r2SCAN run on orthorhombic CuGaO2 (copper gallium oxide) (space group Pna21, no. 33), -0.8% biaxial strain in the (010) plane finished: volume = 11.8 Å³ per atom [experiment: unstrained CuGaO2 (Pna21): volume 11.90 Å³/atom (293 K, diffraction)]
PBEsol run on AgAl (space group Cmcm) finished: volume = 16.6 Å³ per atom [experiment: AgAl (R-3m): volume 17.18 Å³/atom (diffraction)]
PET-OMAD-S (machine-learned potential) run on rhombohedral HfSiC2 (space group R3m, no. 160), +1.5% uniaxial strain along [0001] finished: volume = 13.1 Å³ per atom
HSE06+D3 run on GeI4 (space group I-42m) finished: volume = 48.9 Å³ per atom [experiment: GeI4 (Pa-3): volume 42.02 Å³/atom (diffraction)]
PBEsol run on cubic sodium lithium gallium fluoride Na2LiGaF6 (space group Fm-3m, no. 225) finished: volume = 11.4 Å³ per atom
CHGNet 0.3.0 (machine-learned potential) run on tetrataenite (NiFe) finished: volume = 11.2 Å³ per atom [experiment: volume 11.49 Å³/atom (diffraction)]
r2SCAN run on monoclinic Lu2Ge2Te7 (space group C2/m, no. 12) finished: volume = 36.5 Å³ per atom
LDA run on Cu3Au-type ScIr3, at 2 GPa finished: volume = 14.4 Å³ per atom
MACE-MPA-0 (machine-learned potential) run on triclinic Na8Mo2N4SO3 (space group P1, no. 1), at 7.5 GPa finished: volume = 14.6 Å³ per atom
PBEsol run on Ti5Mo4 (space group P-3m1), -2.4% biaxial strain in the (10-10) plane finished: volume = 15.3 Å³ per atom
MACE-MPA-0 (machine-learned potential) run on monoclinic ZnVPO6 (space group Cm, no. 8) finished: volume = 12.4 Å³ per atom
PBEsol run on V3Cr2Al (space group P4/mmm) finished: volume = 12.6 Å³ per atom
r2SCAN run on tetragonal Hf8Ni intermetallic (space group I4/mmm, no. 139) finished: volume = 20.6 Å³ per atom
rVV10 run on monoclinic C12F8N4S2 (space group C2/m, no. 12) finished: volume = 12.6 Å³ per atom
PBE run on hexagonal La5CoPb3 intermetallic (space group P63/mcm, no. 193) finished: volume = 32.1 Å³ per atom
PBEsol run on Hg3Mg5S7Se (space group P3m1), +2% biaxial strain in the (0001) plane finished: volume = 24.5 Å³ per atom
r2SCAN run on SrCu2O3 (space group Pmmn) finished: volume = 13.3 Å³ per atom
PBEsol run on rhombohedral lead tin magnesium telluride Pb3SnMgTe5 (space group R3m, no. 160), -1% uniaxial strain along [11-20] finished: volume = 31.4 Å³ per atom
rev-vdW-DF2 run on orthorhombic AlBN2 (space group Pmm2, no. 25), at 4 GPa finished: volume = 9.9 Å³ per atom
WC run on Nb5Mo4 (space group P-3m1) finished: volume = 16.6 Å³ per atom
LAK run on tetragonal cesium palladium mercury bromide Cs2PdHgBr6 (space group I4/mmm, no. 139) finished: volume = 36.0 Å³ per atom
r²SCAN+D3(BJ) run on monoclinic InSe (indium monoselenide) (space group C2/m, no. 12), -0.5% biaxial strain in the (100) plane (remark: doubtful: it relaxed to a cell whose proportions differ from the given one's by over 8%) finished: volume = 26.6 Å³ per atom
MACE-MPA-0 (machine-learned potential) run on rhombohedral lanthanum ruthenium boride LaRu12B6 (space group R-3m, no. 166) finished: volume = 12.7 Å³ per atom
MACE-MPA-0 (machine-learned potential) run on hexagonal hafnium molybdenum phosphide HfMo6P4 (space group P-6m2, no. 187) finished: volume = 14.5 Å³ per atom
PET-OMat-S (machine-learned potential) run on Cu2MnGeS4 (space group I-42m) finished: volume = 19.2 Å³ per atom
PBEsol run on monoclinic Fe2CoNi3 intermetallic (space group P2/m, no. 10) finished: volume = 10.7 Å³ per atom
HSE06 run on tetragonal MgPt6Ga intermetallic (space group P4/mmm, no. 123) finished: volume = 14.9 Å³ per atom
MS1 run on tetragonal zinc titanium selenide Zn2TiSe4 (space group I-42m, no. 121) finished: volume = 25.4 Å³ per atom
optPBE-vdW run on triclinic C3S8 (space group P-1, no. 2), at 4.5 GPa finished: volume = 17.7 Å³ per atom [experiment: C3S8 (P-1) at ambient pressure: volume 20.98 Å³/atom (diffraction)]
rigid-ion Morse (force field) run on hexagonal LiAlO2 (lithium aluminate) (space group P63/mmc, no. 194), at 4 GPa finished: volume = 9.7 Å³ per atom [experiment: LiAlO2 (P41212) at ambient pressure: volume 10.52 Å³/atom (diffraction)]
HSE06+D3 run on monoclinic C6N12O16 (space group P21/c, no. 14), at 1 GPa finished: volume = 11.3 Å³ per atom [experiment: C6N12O16 (P21/c) at ambient pressure: volume 12.14 Å³/atom (298 K, diffraction)]
r2SCAN run on zinc-blende InSb (space group F-43m), -1.6% biaxial strain in the (110) plane finished: volume = 34.5 Å³ per atom [experiment: unstrained InSb (F-43m): volume 33.85 Å³/atom (diffraction)]